Simulation summary

With r2SCAN+SOC, we obtain for Cu₂AgB (R3m) (remark: doubtful: it includes the strain energy of another functional's geometry) a ΔEf of 0.44 eV per atom.

Calculations on Y₄GaAs₅ (Imm2) with AM05 (remark: doubtful: it includes the strain energy of another functional's geometry) yield a ΔEf of -0.75 eV per atom.

With DFT (PBEsol), we obtain for GaAlO₃ (R32) a ΔEf of -2.50 eV per atom.

Calculations on LaSnO (P4/nmm) with MACE-MPA-0 (machine-learned potential) yield a ΔEf of -2.31 eV per atom.

With HSE06 hybrid DFT, we obtain for Ba₂GaTaO₆ (Fm3̄m) (remark: doubtful: it includes the strain energy of another functional's geometry) a ΔEf of -2.83 eV per atom.

Calculations on W₂Mo₂S₇Se (P3m1) with optB88-vdW (remark: doubtful: it includes the strain energy of another functional's geometry) yield a ΔEf of -0.99 eV per atom.

Calculations on GaAl5N5Sb (R3) with PET-OMAD-S (machine-learned potential) yield a ΔEf of -0.75 eV per atom.

With PET-MAD-S 1.6 (machine-learned potential), we obtain for TiMo2AlC2 (P63/mmc) a ΔEf of -0.52 eV per atom.

With DFT (PBEsol), we obtain for Pb₄Hg₂Se₅Te (P3̄m1) a ΔEf of -0.38 eV per atom.

Calculations on Ba₂MgCdGa₆ (C222) with HSE06 hybrid DFT yield a ΔEf of -0.43 eV per atom.

With HSE06 hybrid DFT, we obtain for Ba₂SrInN (P4/mmm) (remark: doubtful: it includes the strain energy of another functional's geometry) a ΔEf of -0.36 eV per atom.

With MACE-MPA-0+D3(BJ) (machine-learned potential), we obtain for ZnSbSe₂S (P1̄) a ΔEf of -0.19 eV per atom.

With rSCAN, we obtain for Pt₂IrAg (Pmmm) (remark: doubtful: it includes the strain energy of another functional's geometry) a ΔEf of 0.14 eV per atom.

With PBEsol+D3(BJ), we obtain for rhombohedral yttrium oxychloride a ΔEf of -3.28 eV per atom. Experimentally, YOCl (P4/nmm) has a formation enthalpy of -3.472 eV/atom (powder, 298 K, solution calorimetry in 4 N HCl).

With PET-OMAD-S (machine-learned potential), we obtain for CaAg₂Ge (R3̄m) a ΔEf of -0.22 eV per atom.

With rVV10, we obtain for TiSiO4 (P2/c) (remark: doubtful: it includes the strain energy of another functional's geometry) a ΔEf of -2.94 eV per atom.